ordered Sc₀.₅In₀.₂₅Al₀.₂₅N in Pm, no. 6 by DFT (PBEsol) -> lowest q = 0 optical phonon frequency ν_opt (minus sign if imaginary) 113.2 1/cm, average ε∞ 6.444, direction-averaged n(0) 2.538
LaBr₂ in R3m, no. 160, +1.2% biaxial strain parallel to (0001) by r2SCAN+D3(BJ) -> unit-cell parameter a 4.159 Å, lattice constant c 20.60 Å, density 4.824 g/cc, mean NN distance 3.052 Å, smallest first-neighbour distance of bromine 3.052 Å, longest Br–X distance (X = first-shell neighbor) 3.053 Å
KIF2 in P63/mmc, +3% biaxial strain in the (10-10) plane by DFT (PBEsol) (remark: without LO-TO splitting) -> highest phonon wavenumber at q = 0 (without LO–TO splitting) 459 1/cm
RbBrF6 in R-3m, +3% biaxial strain in the (10-10) plane, other dimensions held by TM -> mean in-plane normal stress in the tension-positive convention 1.363 GPa
In₂Al₂N₃As in Pmm2, no. 25 by r2SCAN+rVV10+SOC -> mean density of states in a window of roughly ±0.2 eV centred on EF 0.102 states/eV per atom
cyclohexasulfur (S), at 1 GPa by SevenNet-l3i5+D3(BJ) (machine-learned potential) (remark: doubtful: it relaxed to a cell whose proportions differ from the given one's by over 8%; without LO-TO splitting) -> highest phonon wavenumber at q = 0 (without LO–TO splitting) 494 1/cm; vs experimental value: S (R-3) at ambient pressure: highest zone-centre phonon = 471 cm⁻¹ (183 K, Raman)
Al₂Sn₄O₁₁ in P1̄, no. 2 by r2SCAN+D3(BJ) (remark: doubtful) -> direction-averaged hole mass mh (harmonic mean) 3.924 m_e
Au₄SrAs₂ in R3̄m, no. 166 by HSE06 hybrid DFT -> mean density of states in a window of roughly ±0.2 eV centred on EF 0.129 states/eV per atom
Ni5SbTe2 in I4/mmm by rVV10 -> ΔEf -0.13 eV per atom
TaAlCo4 in F-43m, on the lattice of TaNiCo4 by r2SCAN+rVV10 -> mean density of states in a window of roughly ±0.2 eV centred on EF 1.179 states/eV per atom
ordered In₀.₂Ga₀.₂Al₀.₆As in Imm2, no. 44 by r2SCAN meta-GGA -> ΔEf -0.54 eV per atom
ZnAgGaTe₃ in Cm, no. 8 by HLE16 -> electron effective mass m* 0.14 m_e